Simulation summary

1. tetragonal Co1 Fe1 Nb8 Si2 in P422, No. 89: MACE-MPA-0 (machine-learned potential) bulk elastic modulus 200 GPa
2. cubic Mn3Ga in Fm-3m, (110) surface, 4.0 Å film: DFT-r2SCAN (remark: not the ground state; doubtful) magnetic moment 0.9 μ_B/atom
3. BaAlSiH in P3m1, (11-20) surface, 4.3 Å film: DFT-PBEsol surface formation energy 0.9 J m⁻²
4. CuAl4 in Immm, neutral Al vacancy (next to 8 Al and 4 Cu), 35-atom cell: optB88-vdW density of states N(E) averaged over approximately EF ± 0.4 eV 0.380 states/eV per atom
5. Mo3 S8 Ta1, isolated sheet: revPBE (remark: doubtful) density of states N(E) averaged over approximately EF ± 0.4 eV 0.307 states/eV per atom
6. SnSSe in P21/m: r2SCAN+D3(BJ) calculated energy band gap 0.9 eV; vs expt.: SnSSe (alloy, P-3m1): band gap 1.59 eV (nanostructure, diffuse reflectance)
7. wurtzite indium monophosphide (11-20), 4.2-Å-thick slab: PBE+D4 ionization potential (IP) 5.6 eV; vs expt.: InP (F-43m): ionisation energy 5.7 eV (photoemission threshold)
8. Y2ScInN4 in I-4m2: DFT-PBE electron effective mass 0.32 m0
9. MgZnO2 in P-4m2, neutral Mg vacancy, 32-atom cell: r2SCAN+D4 calculated largest energy gap near the Fermi level 2.420 eV, calculated E_gap (HOMO-LUMO) 0.000 eV; vs expt.: Mg0.5Zn0.5O (alloy): band gap 4.5 eV (film, metastable solid solution)
10. ZnTa2O6 in C2, (001) surface, 5.8 Å film: DFT-PBE conduction band minimum below the vacuum level 2.1 eV
11. rhombohedral Ag1 Cu3 O2 (0001) in R-3m, No. 166, 9.4-Å-thick slab: PW91+U (remark: doubtful: it includes the strain energy of another functional's geometry) surface formation energy 0.3 J m⁻²
12. SiSeS, sheet: DFT-r2SCAN highest Γ-point phonon frequency of the simulation cell 581.7 cm-1, enthalpy of mixing from the two-dimensional end members SiS₂ and SiSe₂ of the same structure type 3.877 meV atom⁻¹
13. monoclinic ordered ZnTe₀.₂₅S₀.₅Se₀.₂₅ in Pm, No. 6: DFT (LDA) ΔHf -0.6 eV atom⁻¹
14. hexagonal Ba3 K1 O9 Ru2 in P6₃/mmc, No. 194, V_O⁰ defect (6-fold site), 30-atom host supercell: DFT-PBE average outward displacement of the defect's nearest neighbors -0.047 angstrom, maximum host-atom displacement 0.373 angstrom
15. tetragonal ordered Mo₂.₅W₀.₅Re in P-4m2, No. 115: DFT-PBEsol density of states N(E) averaged over approximately EF ± 0.4 eV 0.776 states/eV per atom, E_mix (ref. W₃Re and Mo₃Re, both Pm-3n) -2.642 meV atom⁻¹
16. orthorhombic Al3 Hf1 Ni3 Zr2 in Amm2, No. 38: DFT-PBE lattice parameter a 3.511 angstrom, length of lattice vector b 11.88 angstrom, cell parameter along the c axis 6.891 angstrom, theoretical density 7.143 g/cc, average nearest-neighbor distance ⟨dNN⟩ 2.579 angstrom, minimum nearest-neighbour distance 2.448 angstrom
17. BiSbTe3 in P2/m, sheet, 1 layer: r2SCAN+D4 (remark: doubtful: it includes the strain energy of another functional's geometry) ΔHf -0.2 eV atom⁻¹
18. antiperovskite Y₃TlC, Y_Tl⁰ defect, 40-atom host supercell: TPSS net magnetic moment of the simulation cell (spin only) 3.965 Bohr magnetons, largest single-site spin moment (m_max) 0.745 Bohr magnetons
19. monoclinic C5 Ta2 Zr3 in C2/m, No. 12, V_C⁰ defect (site 2 of 3), supercell size: 30 atoms, reference: pure elements: DFT-r2SCAN formation energy E_f 0.8 eV
20. α-caesium perrhenate (001), 7.3-Å-thick slab: DFT (LDA) (remark: doubtful: it includes the strain energy of another functional's geometry) surface formation energy 0.2 J m⁻²
21. zincite (zinc monoxide), (10-10)-oriented surface, 8.5-Å-thick slab: HSE06@PBE conduction band minimum below the vacuum level 4.7 eV; vs expt.: electron affinity 4.6 eV ((10-10) face)
22. trigonal C3 Ge1 Pb4 (11-20) in P3m1, No. 156, 9.8-Å-thick slab: PW91 (remark: doubtful: it includes the strain energy of another functional's geometry) surface formation energy 0.5 J m⁻²
23. tetragonal Mg1 Nb1 O6 Ta1 in P4₂nm, No. 102, Ta_Nb⁰ defect, supercell size: 36 atoms, reference: pure elements: PW91 (remark: doubtful: it includes the strain energy of another functional's geometry) formation energy E_f -0.8 eV
24. hexagonal ordered Mg₀.₂₅Zn₀.₇₅ in P6₃/mmc, No. 194: DFT-PBE (remark: doubtful: the cell and its end members may not have kept one structure) ΔH_mix from the P63/mmc end members Mg and Zn -63.77 meV atom⁻¹